DFT results

compound, space group, theory, shear modulus G [GPa], elastic modulus [GPa], experiment
trigonal K2TlBi3, "P-3m1, No. 164", r2SCAN+rVV10, 9, 23, -
Ba5Bi6O18, R3, r2SCAN meta-GGA, 55, 140, -
monoclinic SrFeP2O7, "P21/c, No. 14", r2SCAN+U, 39, 98, -
monoclinic Ba2La2Nd2Mg3HfTa2O18, "P21/c, No. 14", r2SCAN meta-GGA, 83, 209, -
monoclinic MnBeB3, "P21/m, No. 11", r2SCAN meta-GGA, 199, 469, -
orthorhombic monostrontium ruthenate, "Cmcm, No. 63", r2SCAN meta-GGA, 93, 235, "SrRuO3 (Pnma): shear modulus 60.1 GPa (sound velocities), Young's modulus 161 GPa (sound velocities)"
tetragonal Ca2Y, "I4/mmm, No. 139", DFT (PBEsol), 11, 27, -
Ti3InO, Pm-3m, r2SCAN meta-GGA, 83, 207, -
Sc8ZrN6, R-3, r2SCAN meta-GGA, 78, 197, -
KCa3Nb4O12, Im-3, r2SCAN meta-GGA, 93, 239, -
monoclinic CsTlGe2Te4, "P21/c, No. 14", r2SCAN+rVV10, 10, 24, -
monoclinic Ta10Sb5As2I, "Pm, No. 6", r2SCAN+rVV10, 66, 168, -